First-principles data

monoclinic ThSiN3 (P21/c, monoclinic); HSE06; calculated VBM–CBM gap 1.6 eV
scheelite-type LuAsO4; r2SCAN; volume per atom 11 Å3/atom; vs expt.: LuAsO4 (I41/amd): volume = 12.53 Å³/atom (diffraction)
tetragonal Zr4CSb2 (I4/mmm, tetragonal); r2SCAN; volume per atom 21 Å3/atom
cubic MgCo2 (Fd-3m, cubic); PBE; volumetric mass density 5.87 g cm⁻³; ΔE vs. competing phases 17 meV/atom; cohesive energy (E_coh) 3.85 eV per atom; DOS at E_F 1.09 per eV per atom
trigonal Cs2In3Br9 (P321, trigonal); HSE06; calculated smallest direct gap 2.09 eV
Co2ZnAl4 (I4/mmm); r2SCAN; volume per atom 14 Å3/atom
rhombohedral Li2RuSbO6 (R-3, rhombohedral); r2SCAN; max. atomic moment 1.45 μ_B; μ_0M 0.00 T; energy gain of the FM state over the most stable alternative spin configuration -133 meV per magnetic atom
monoclinic NaB3CN2 (Pm, monoclinic), spin-restricted; r2SCAN; bulk modulus B 111 GPa
hexagonal Sm3ZrSb5 (P63/mcm, hexagonal); r2SCAN; volumetric mass density 7.85 g cm⁻³; ΔE vs. competing phases 76 meV/atom; DOS at E_F 0.39 per eV per atom
rhombohedral Ba2CuO2Br (R3m, rhombohedral); r²SCAN+rVV10; volumetric mass density 4.94 g cm⁻³; ΔE vs. competing phases 233 meV/atom; cohesive energy (E_coh) 4.67 eV per atom
Ruddlesden-Popper Sr3Cr2O7 (I4/mmm); r²SCAN+U; E_form -2.7 eV per atom
monoclinic FeNb2S4 (Cc, monoclinic); r²SCAN+rVV10; magnetization M 0.0 μB per atom
orthorhombic AgZn2GaTe4 (Pmn21, orthorhombic); r2SCAN; volumetric mass density 5.74 g cm⁻³; ΔE vs. competing phases 9 meV/atom; cohesive energy (E_coh) 2.66 eV per atom
Cd3AsI3 (Pm); r2SCAN; magnetization M 0.0 μB per atom
hexagonal FeCo2 (P6/mmm, hexagonal); a learned potential, on a structure that the potential relaxed and DFT didn't; MLIP-relaxed volume (no DFT relaxation) 11.30 Å3/atom; MLIP formation energy (MLIP-relaxed structure, no DFT relaxation) 0.091 eV per atom; machine-learned force field energy above the hull of competing phases (MLFF-optimised geometry, not optimised by DFT) 164 meV/atom
rhombohedral Zn2P2S6 (R-3, rhombohedral); r²SCANh; volume per atom 21 Å3/atom
ThTc2Si2 (I4/mmm); PBE; volumetric mass density 8.99 g cm⁻³; ΔE vs. competing phases 7 meV/atom; cohesive energy (E_coh) 6.50 eV per atom; DOS at E_F 1.01 per eV per atom
orthorhombic Cs2AuRhO4 (Amm2, orthorhombic); r2SCAN; volume per atom 25 Å3/atom
monoclinic AgAsS2 (Cc, monoclinic); r2SCAN; volume per atom 21 Å3/atom; vs expt.: AgAsS2 (R-3): volume = 21.44 Å³/atom (diffraction)
monoclinic BaMnFeOSe2 (P21/m, monoclinic); r2SCAN; E_form -1.6 eV per atom
KCu2(SO4)2(OH)2 (C2/m); r2SCAN; E_form -1.3 eV per atom
monoclinic NaSbSe2 (C2/c, monoclinic); PBE; volumetric mass density 4.50 g cm⁻³; ΔE vs. competing phases -52 meV/atom; cohesive energy (E_coh) 2.91 eV per atom; vs expt.: NaSbSe2 (β, NaCl type, high-temperature modification, Fm-3m): density = 4.73 g/cm³ (X-ray density)
triclinic RbMnF6 (P-1, triclinic); r²SCAN+U; decomposition energy per F2 released 0.00 eV per molecule; first-step weight loss due to F2 release 7.5 %
hexagonal CoO2H (P63/mmc, hexagonal); PBE; bulk modulus B 211 GPa
orthorhombic Zr4Os5Si3 (Amm2, orthorhombic); PBE; volume per atom 16 Å3/atom
schiavinatoite (NbBO4); an optimally tuned hybrid (PBE-based, with a spin-orbit correction); calculated difference between the minimum direct gap and the fundamental gap with the optimally tuned hybrid functional 0.04 eV
orthorhombic VWB (Cmcm, orthorhombic); PBE; bulk modulus B 285 GPa
rhombohedral CsGdS2 (R-3m, rhombohedral); r2SCAN; calculated VBM–CBM gap 2.5 eV
tetragonal Sr3V4O12 (P4/mmm, tetragonal); r2SCAN (remark: the magnetic order is undecided); max. atomic moment 0.50 μ_B; μ_0M 0.08 T; Fermi-level spin polarization magnitude 80 %; energy gain of the FM state over the most stable alternative spin configuration 5 meV per magnetic atom
Li4PdO4 (C2/m); r2SCAN; E_form -1.6 eV per atom
cubic Rb2GeH6 (Fm-3m, cubic); HSE06; calculated smallest direct gap 2.61 eV
LiCaZr2F11 (P1); r2SCAN; calculated VBM–CBM gap 7.0 eV